At the r²SCAN level, tetragonal iron gallium selenide FeGa2Se4 in I-4, tetragonal shows a volume of 24.4 Å³ per atom.
At the r2SCAN+U level, monoclinic manganese gallium oxide MnGa4O8 in C2/m, monoclinic shows a volume of 10.9 Å³ per atom.
According to r2SCAN+U, tetragonal calcium magnesium vanadium oxide CaMg30VO32 in P4/mmm, tetragonal has a volume of 9.5 Å³ per atom.
According to r2SCAN+U, monoclinic Na3Mn2SbO6 in C2/m, monoclinic has a volume of 11.7 Å³ per atom. Measurements on Na3Mn2SbO6 (C2/m) find a volume of 11.72 Å³/atom (298 K, diffraction).
According to r2SCAN+rVV10, CsCl-type TlI has a volume of 36.7 Å³ per atom. When TlI (Pm-3m) is measured, the volume is 36.99 Å³/atom (diffraction).
According to r²SCAN, orthorhombic strontium zirconium fluoride SrZrF6 in Cmme, orthorhombic has a volume of 13.8 Å³ per atom.
According to r²SCAN, cubic Ca3Sc2Si3O12 in Ia-3d, cubic has a volume of 11.5 Å³ per atom. When it is measured, the volume is 11.40 Å³/atom (diffraction).
According to r²SCAN, rhombohedral barium rhodium fluoride BaRhF6 in R-3, rhombohedral has a volume of 14.1 Å³ per atom.
According to r²SCAN, trigonal lithium palladium gallium fluoride LiPdGaF6 in P-31c, trigonal has a volume of 11.3 Å³ per atom.
According to r²SCAN, cotunnite-type CaH2 has a volume of 11.8 Å³ per atom. As measured, it has a volume of 11.98 Å³/atom (diffraction).
At the r²SCAN level, cubic yttrium indium fluoride YInF6 in Fm-3m, cubic shows a volume of 19.1 Å³ per atom.
At the r²SCAN level, FeTe2 in Pa-3 shows a volume of 24.7 Å³ per atom. Experiment gives FeTe2 (Pnnm) a volume of 21.44 Å³/atom (diffraction).
At the r²SCAN level, SrHf(PO4)2 in C2/m shows a volume of 13.9 Å³ per atom.
According to r²SCAN, trigonal calcium tantalum oxide Ca5Ta4O15 in P-3c1, trigonal has a volume of 12.4 Å³ per atom.
According to r2SCAN+rVV10, PtP2O6F2 in P-3 has a volume of 12.3 Å³ per atom.
According to r²SCAN, tetragonal beryllium phosphide BeP2 in P4_12_12, tetragonal has a volume of 16.4 Å³ per atom.
According to r2SCAN+U, monoclinic strontium titanium molybdenum oxide Sr2TiMoO6 in C2/m, monoclinic has a volume of 12.4 Å³ per atom.
At the r2SCAN+rVV10 level, CoFeS2 in Aem2 shows a volume of 17.7 Å³ per atom.
According to r²SCAN, orthorhombic zinc tantalum nitride Zn2TaN3 in Cmc2_1, orthorhombic has a volume of 12.6 Å³ per atom.
At the r2SCAN+rVV10 level, trigonal cesium gold sulfide CsAu3S2 in P-3m1, trigonal shows a volume of 27.8 Å³ per atom. Experimentally, it has a volume of 28.11 Å³/atom (diffraction).
At the r²SCAN level, cubic Hf3SiO8 in P-43m, cubic shows a volume of 10.4 Å³ per atom.
According to r2SCAN+U, triclinic palladium vanadium fluoride PdVF6 in P-1, triclinic has a volume of 12.9 Å³ per atom.
According to r2SCAN+rVV10, tetragonal tantalum selenide Ta5Se2 in I4/mmm, tetragonal has a volume of 18.8 Å³ per atom.
At the r²SCAN level, hexagonal La3AgSiSe7 in P6_3, hexagonal shows a volume of 26.2 Å³ per atom. Measurements on it find a volume of 24.16 Å³/atom (diffraction).
At the r²SCAN level, monoclinic terbium sulfide TbS2 in P2_1/c, monoclinic shows a volume of 20.3 Å³ per atom.
At the r²SCAN level, orthorhombic sodium phosphide NaP in P2_12_12_1, orthorhombic shows a volume of 21.3 Å³ per atom. In the lab, it shows a volume of 21.60 Å³/atom (diffraction).
According to r2SCAN+U, Ca2MnTaO6 in P21/m has a volume of 11.8 Å³ per atom.
At the r²SCAN level, monoclinic barium bismuth fluoride BaBiF5 in C2/c, monoclinic shows a volume of 15.9 Å³ per atom.
According to r2SCAN+U, monoclinic NaFe(SO4)F in C2/c, monoclinic has a volume of 12.0 Å³ per atom.
According to r2SCAN+rVV10, monoclinic calcium phosphide Ca3P2 in C2/m, monoclinic has a volume of 26.9 Å³ per atom.
At the r2SCAN+rVV10 level, orthorhombic Sb2Se3 in Fdd2, orthorhombic shows a volume of 28.4 Å³ per atom. Experimentally, Sb2Se3 (Pnma) has a volume of 26.92 Å³/atom (diffraction).
According to r2SCAN+U, tetragonal rubidium potassium chromium fluoride Rb2KCrF6 in I4/m, tetragonal has a volume of 16.7 Å³ per atom. In the lab, Rb2KCrF6 (Fm-3m) shows a volume of 17.14 Å³/atom (diffraction).